First-principles data

formula & space group & system & method & remark & result & measured \\
\hline
NbS₂ & - & neutral V(Nb) in a sheet, 36-atom supercell & PBEsol & - & density of states within about 0.4 eV of the Fermi level 0.654 states/eV per atom & - \\
Sc6AlInN8 & Cm & - & r²SCAN & - & computed band gap 0.89 eV & - \\
LaScTa2O8 & Cm & - & PBEsol & doubtful & electron effective mass 1.53 electron masses & - \\
AlInSb₂ & I-42d, #122 & neutral In(Sb), 32-atom cell, chemical potentials of the pure elements & PBE+D3(BJ) & doubtful & formation energy 1.46 eV & - \\
BiInS3 & P21/m & - & PBEsol & - & formation energy -0.49 eV per atom & - \\
SnCdZn₃Ag₃ & Pmm2, #25 & Ga(Sn), site fraction 1/4 & PBEsol & doubtful & substitution energy -0.07 eV & - \\
Hf2ZrC3 & P-3m1 & (10-10) surface, 5.7 Å film & r2SCAN+rVV10 & - & work function 4.19 eV & - \\
Cd₃SSeTe & P3m1, #156 & In(Cd) (site 6 of 6), site fraction 1/18 & PBEsol & - & lattice constant a 4.360 Å; lattice constant c 21.30 Å; mean distance from the doped site to its 4 nearest neighbours 2.703 Å; change in volume per atom 0.912 % & - \\
zinc-blende ZnS & F-43m & - & LAK & doubtful: it includes the strain energy of another functional's geometry & formation energy -1.11 eV per atom & formation enthalpy -202.9 kJ/mol (sphalerite, 298 K) \\
Nb₂LiNaO₆ & R3, #146 & - & PBE & - & volume 12.4 Å³ per atom & - \\
Al₂CuRh(110) surface & P4/mmm, #123 & 4.2 Å thin film & PBEsol & - & computed band gap 0.00 eV & - \\
CaBaF₄(11-20) surface & R-3m, #166 & 4.1 Å thin film & PBEsol & - & mean distance to the nearest neighbour 2.300 Å; distance between the film's outermost nuclei 2.315 Å; shortest distance between two atoms 2.247 Å & - \\
TiZrBa₂O₆ & Fm-3m, #225 & - & rigid-ion Morse (force field) & - & bulk modulus 170 GPa & - \\
CdNiPt₂ & C2/m, #12 & - & PBE & - & formation energy -0.08 eV per atom & - \\
GaAlN₂ & P4/mmm, #123 & - & LDA & doubtful & mean electronic relative permittivity 6.558; long-wavelength refractive index (mean over directions) 2.561 & Al0.5Ga0.5N (alloy, P63mc): electronic permittivity 4.4 (film, in the basal plane, infrared ellipsometry) \\
ZnHgMgTe₃ & P3m1, #156 & neutral Mg(Zn), 24-atom cell, chemical potentials of the pure elements & PET-OMAD-S+D3(BJ) (machine-learned potential) & - & formation energy -0.95 eV & - \\